Calculated properties

compound	space group	system	method	remark	result	experimental value
monoclinic Sb2STe2	Cm	under 3 GPa	r2SCAN+D3(BJ)	-	largest Te–ligand distance in the first coordination shell 3.223 Å; change in cell volume -9.522 %	-
CoPt2Cu2Al	Fmm2	-	DFT (PBEsol)	-	D(E) averaged from about 0.2 eV below to about 0.2 eV above EF 0.854 states/eV per atom; spin polarisation near the Fermi level -31.98 %; highest spin moment of any atom 1.169 μ_B	-
rhombohedral AuK4RbAs2	R-3m	-	DFT (PBEsol)	-	electron effective mass m* 0.21 m0	-
tetragonal PdLaAs	I41md	-	DFT-LDA	doubtful: it includes the strain energy of another functional's geometry	formation energy -1.20 eV per atom	-
C13H10N4Te5	C2	+0.75% biaxial strain in the (010) plane	PET-OMAD-S+D3(BJ) (machine-learned potential)	doubtful: it relaxed to a cell whose proportions differ from the given one's by over 8%	average volume per atom 13.8 Å³ per atom	-
Sc5CuSe6S2	R3m	-	B3PW91	-	calculated min. direct gap 2.277 eV	-
tetragonal CuAgPS4	I-4	+1.5% (001) biaxial strain	r2SCAN meta-GGA	-	ε⊥ (normal to the (001) plane) -2.307 %	-
cubic NbBaS3	Pm-3m	-	HSE06 hybrid DFT	-	D(E) averaged from about 0.2 eV below to about 0.2 eV above EF 0.229 states/eV per atom	-
orthorhombic Rh2Ir3Cr	Amm2	-	DFT (PBEsol)	-	D(E) averaged from about 0.2 eV below to about 0.2 eV above EF 1.001 states/eV per atom	-
MnCoPd2Ni8	I4mm	-	HSE06 hybrid DFT	doubtful: it includes the strain energy of another functional's geometry	formation energy -0.14 eV per atom	-
triclinic ordered Hf0.25Zr0.75O2	P1	-0.75% (001) biaxial strain	r2SCAN meta-GGA	-	average volume per atom 11.2 Å³ per atom	-
orthorhombic silver thioaluminate (AgAlS2)	Pna21	uniaxial [001] strain of +3%	HSE06 hybrid DFT	-	calculated min. direct gap 3.170 eV; elastic strain energy 5.259 meV/atom; applied uniaxial stress (σ > 0 for tension) 2.672 GPa	unstrained AgAlS2 (I-42d): band gap = 3.13 eV (single crystal, room-temperature gap)
tetragonal AuCsSe2	P4/mbm	under 0.5 GPa	evGW0@r2SCAN	-	calculated min. direct gap 2.728 eV	-
Sc2Cu2Ga	P4/mbm	+2.4% uniaxial strain along [110]	r2SCAN meta-GGA	-	average volume per atom 17.0 Å³ per atom	-
monoclinic C16H28N2S2Zn	C2	-	rVV10	-	compression modulus 11 GPa	-
tetragonal Ru2NpSi2	I4/mmm	-	r2SCAN meta-GGA	-	D(E) averaged from about 0.2 eV below to about 0.2 eV above EF 0.474 states/eV per atom; spin polarisation near the Fermi level 15.11 %; highest spin moment of any atom 3.638 μ_B	ordered moment = 1.5 μB (for Np)
trigonal Zn3Se2Te	P3m1	-	DFT (PBEsol)	-	harmonic mean of the directional hole effective masses 0.201 m0	-
tetragonal AlAg2BaSe4	I-42m	-	HISS	-	average volume per atom 26.0 Å³ per atom	-
scheelite-type rubidium perrhenate	-	-	PBEsol0	-	calculated min. direct gap 6.443 eV	-
tetragonal Ag5Ni4	I4/mmm	-	DFT (PBEsol)	-	compression modulus 148 GPa	-
rhombohedral Au4BaSb2	R-3m	-	PET-MAD-S 1.6 (machine-learned potential)	-	average volume per atom 24.9 Å³ per atom	-
tetragonal ordered Sn0.75Ge0.25	I-42d	-	HSE06 hybrid DFT	doubtful: it includes the strain energy of another functional's geometry	formation energy 0.18 eV per atom	-
tetragonal Zn2AgPt3	P4/mmm	-	PET-OMAD-S (machine-learned potential)	-	Hill-averaged shear modulus GH 57.12 GPa; VRH-averaged elastic modulus E 155.0 GPa; C11 275.5 GPa; C12 113.5 GPa; C13 160.2 GPa; C33 210.8 GPa	-
tetragonal Ru8Pd	I4/mmm	-	r2SCAN meta-GGA	-	C33 479.9 GPa; C44 239.5 GPa; Poisson's ratio (Hill) 0.252; aggregate compressional wave velocity VP 6.679 km s⁻¹; aggregate shear-wave velocity VS 3.847 km s⁻¹; θD from the mean sound velocity 531.7 K	-
Ag2CdSiSeTe3	Cm	P1 order with 50% unlike pairs	DFT (PBEsol)	-	average volume per atom 29.1 Å³ per atom	-
cubic AlFeRu2	Fm-3m	noncollinear tetrahedral spin configuration	DFT-LDA	-	highest spin moment of any atom 2.348 μ_B	-
rhombohedral Al2Co3	R-3m	uniaxial [0001] strain of +1.6%	MS0	-	calculated E_gap 0.00 eV	-
orthorhombic Fe2Sc2Ge3	Cmcm	-	r2SCAN meta-GGA	-	ρ 6.007 g cm⁻³; mean nearest-neighbour distance 2.538 Å; lattice parameter a 4.034 Å; b-axis length 17.00 Å; length of lattice vector c 6.762 Å; ⟨d⟩ from the Fe site to its 10 NNs 2.660 Å	-
orthorhombic InPt2Y2	Immm	-	PET-OMat-S (machine-learned potential)	-	Hill-averaged shear modulus GH 32.59 GPa; VRH-averaged elastic modulus E 88.40 GPa; Poisson's ratio (Hill) 0.356; aggregate compressional wave velocity VP 3.790 km s⁻¹; aggregate shear-wave velocity VS 1.792 km s⁻¹; θD from the mean sound velocity 213.1 K	-
orthorhombic Ti2Ba3O7	Imm2	-2% (010) biaxial strain	SG4	doubtful	harmonic mean of the directional hole effective masses 0.755 m0	-
hexagonal CdTlZr4C2	P-6m2	-	rSCAN	-	D(E) averaged from about 0.2 eV below to about 0.2 eV above EF 0.515 states/eV per atom	-
trigonal TiTa2SiC4	P3m1	-	TM	-	D(E) averaged from about 0.2 eV below to about 0.2 eV above EF 0.473 states/eV per atom	-